First-principles data

1. AsPS<sub>3</sub> [Pc, No. 7]: PET-OMAD-S+D3(BJ) (machine-learned potential) (remark: doubtful: it relaxed to a cell whose proportions differ from the given one's by over 8%) bulk modulus 28 GPa
2. MoGe [P213]: AM05 density of states within about 0.2 eV of the Fermi level 0.726 states/eV per atom
3. AgCu [P63/mmc], on the lattice of SnCu: DFT-HSE06 lowest optical phonon at the zone centre (negative if imaginary) 55.60 cm⁻¹
4. CuGa2AsS2 [I-4m2], -2% uniaxial strain along [100]: DFT-HSE06 lowest optical phonon at the zone centre (negative if imaginary) 73.90 cm⁻¹
5. Mg<sub>2</sub>SiO<sub>4</sub> [P-3m1, No. 164], ε<sub>biax</sub> = +1.5% in the (0001) plane: LAK calculated band gap 5.61 eV; vs expt.: unstrained Mg2SiO4 (forsterite, Pnma): band gap 8.7 eV (300 K, normal-incidence specular reflectance)
6. Zr2Sn [P63/mmc]: PET-OMat-S (machine-learned potential) bulk modulus 101 GPa
7. perovskite ScGdO<sub>3</sub>, +2% axial strain in the [100] direction: DFT-r2SCAN lowest optical phonon at the zone centre (negative if imaginary) 82.40 cm⁻¹
8. Ti2WRh [P4/mmm]: DFT-PBEsol volume 14.9 Å³/atom
9. ZnVHf [P4/nmm, No. 129]: DFT-PBEsol volume 16.3 Å³/atom
10. InKO<sub>2</sub> [P6<sub>3</sub>/mmc, No. 194], in the unit cell of KRhO<sub>2</sub>: DFT-r2SCAN mean distance to the nearest neighbour 2.252 Å, mean distance from the In site to its 6 nearest neighbours 2.159 Å
11. La<sub>4</sub>Se<sub>3</sub>SAt<sub>4</sub> [Cm, No. 8]: r2SCAN+D3(BJ) volume 38.3 Å³/atom
12. Fr2GeCl4 [I4/mmm]: PET-MAD-S 1.6 (machine-learned potential) lowest optical phonon at the zone centre (negative if imaginary) -52.95 cm⁻¹
13. PtNbHfS<sub>6</sub> [P3m1, No. 156], in the unit cell of HfTiPtS<sub>6</sub>: DFT-HSE06 calculated band gap 0.00 eV
14. CrRbSe<sub>2</sub> [R3m, No. 160]: DFT-HSE06 volume 26.8 Å³/atom
15. PbRb<sub>4</sub>P<sub>2</sub> [R-3m, No. 166]: MACE-MPA-0 (machine-learned potential) bulk modulus 11 GPa
16. SnLu<sub>2</sub>MgO<sub>6</sub> [R-3, No. 148]: DFT-HSE06 calculated smallest direct gap 5.654 eV
17. TiHg [Pmma]: MACE-MPA-0 (machine-learned potential) volume 18.7 Å³/atom; vs expt.: TiHg (P4/mmm): volume 18.29 Å³/atom (diffraction)
18. 1T-PtS2 [P-3m1], +2.25% shear strain between [1-100] and [0001]: rVV10 (remark: without LO-TO splitting) highest zone-center phonon frequency 319 cm-1; vs expt.: PtS2 (P-3m1): highest zone-centre phonon 343 cm⁻¹ (film, Raman)
19. CdZnSeTe [P3m1]: Stillinger-Weber (force field) lowest optical phonon at the zone centre (negative if imaginary) 28.65 cm⁻¹
20. Al<sub>2</sub>CuRu [Fm-3m, No. 225]: DFT-PBEsol phonon-limited resistivity at 300 K 10.2 μΩ cm
21. GeO<sub>2</sub> [Pna2<sub>1</sub>, No. 33], -1% axial strain in the [100] direction: SevenNet-0 (machine-learned potential) energy relative to the unstrained cell 0.218 meV/atom, uniaxial stress, positive in tension -0.421 GPa
22. trigonal BaSi2 [P-3m1]: GAM (remark: doubtful) calculated band gap 0.00 eV; vs expt.: BaSi2 (orthorhombic BaSi2 type, Pnma): band gap 1.3 eV (300 K, indirect)
23. LaCuSnS3 [P21/m], same cell size and shape as YCuSnS3: DFT-HSE06 calculated band gap 2.02 eV
24. In<sub>4</sub>S<sub>4</sub>TeSe [Imm2, No. 44]: DFT-r2SCAN mean distance from Se to its 2 nearest neighbours 2.535 Å
25. AlPt<sub>2</sub>Sr [R-3m, No. 166]: DFT-r2SCAN resistivity from phonons at 300 K (in the basal plane) 9.409 μΩ cm, resistivity from phonons at 300 K (along c) 42.87 μΩ cm, electron-phonon coupling constant λ 0.298, electrons' mean free path at 300 K 12.47 nm
26. CdRb<sub>2</sub>F<sub>4</sub> [I4/mmm, No. 139]: DFT (LDA) formation energy -2.83 eV/atom
27. Zn<sub>2</sub>Rh<sub>2</sub>CaB [P4/mmm, No. 123]: PET-OMat-S (machine-learned potential) elastic constant C44 38.66 GPa, Poisson's ratio (Hill average) 0.270, longitudinal speed of sound in a polycrystal 5.332 km/s, transverse speed of sound in a polycrystal 2.993 km/s, elastic Debye temperature 391.7 K
28. AlGa<sub>3</sub>PSb<sub>3</sub> [Amm2, No. 38], in the unit cell of Ga<sub>3</sub>AlPAs<sub>3</sub>: DFT-r2SCAN lowest optical phonon at the zone centre (negative if imaginary) -34.64 cm⁻¹
29. ZrHf<sub>3</sub>CN<sub>3</sub> [Pm-3m, No. 221]: DFT-PBEsol density of states within about 0.2 eV of the Fermi level 0.275 states/eV per atom, shear modulus (Hill average) 179.8 GPa, Young's modulus (Hill average) 442.4 GPa, elastic constant C11 585.6 GPa, elastic constant C12 117.3 GPa, elastic constant C44 150.5 GPa
30. PtGe<sub>2</sub> [Fm-3m, No. 225]: DFT (LDA) density of states within about 0.2 eV of the Fermi level 0.459 states/eV per atom, mean Fermi velocity 7.319 10⁵ m/s
31. Re<sub>2</sub>NiO<sub>8</sub> [P-3m1, No. 164], +3% biaxial (0001) strain at constant perpendicular cell length: LDA+U net magnetic moment 0.18 μB/atom
32. Al<sub>2</sub>PtNi [P4/mmm, No. 123], +0.8% axial strain in the [001] direction: DFT-PBEsol lowest optical phonon at the zone centre (negative if imaginary) 104.8 cm⁻¹